r²SCAN run on rhombohedral TiBi₂SrO₆ (space group R32, No. 155) finished: density = 6.588 g/cm³, mean distance to the nearest neighbour = 2.062 Å, lattice constant a = 6.041 Å, lattice constant c = 15.54 Å, mean distance from the Bi site to its 6 nearest neighbours = 2.376 Å
GGA-PBEsol run on bcc K finished: density = 0.925 g/cm³, mean distance to the nearest neighbour = 4.501 Å, lattice constant a = 5.198 Å, mean distance from the K site to its 8 nearest neighbours = 4.501 Å [experiment: density = 0.86 g/cm³ (bcc), a = 5.33 Å (bcc)]
GGA-PBE run on hexagonal V₂PbBaO₆ (space group P6̄m2, No. 187) finished: density = 6.628 g/cm³, mean distance to the nearest neighbour = 2.130 Å, lattice constant a = 5.782 Å, lattice constant c = 4.694 Å, mean distance from the Pb site to its 12 nearest neighbours = 2.918 Å
GGA-PBEsol run on MgCoO2 (space group P3m1) (remark: not the ground state) finished: density = 4.162 g/cm³, mean distance to the nearest neighbour = 1.946 Å, mean distance from the Co site to its 4 nearest neighbours = 1.952 Å
GGA-PBE run on triclinic Fe₂CaO₄ (space group P1̄, No. 2) (remark: not the ground state) finished: density = 4.435 g/cm³, mean distance to the nearest neighbour = 1.941 Å, lattice constant a = 5.737 Å, lattice constant b = 5.787 Å, lattice constant c = 6.309 Å, mean distance from the Fe site to its 4 nearest neighbours = 1.872 Å [experiment: Fe2CaO4 (Pnma): density = 4.68 g/cm³]
GGA-PBEsol run on hexagonal Ca₂Y₂CBi₂ (space group P6̄m2, No. 187) finished: density = 5.578 g/cm³, mean distance to the nearest neighbour = 2.763 Å, lattice constant a = 4.370 Å, lattice constant c = 12.38 Å, mean distance from the Bi site to its 6 nearest neighbours = 3.132 Å
GGA-PBEsol run on Cs2PdC2 (space group P-3m1) finished: density = 4.673 g/cm³, mean distance to the nearest neighbour = 2.211 Å, lattice constant a = 5.563 Å, lattice constant c = 5.253 Å, mean distance from the Cs site to its 12 nearest neighbours = 3.621 Å [experiment: a = 5.624 Å (X-ray powder diffraction)]
GGA-PBEsol run on TaWCN (space group P31m) finished: density = 15.40 g/cm³, mean distance to the nearest neighbour = 2.189 Å, lattice constant a = 5.051 Å, lattice constant c = 5.723 Å, mean distance from the W site to its 6 nearest neighbours = 2.171 Å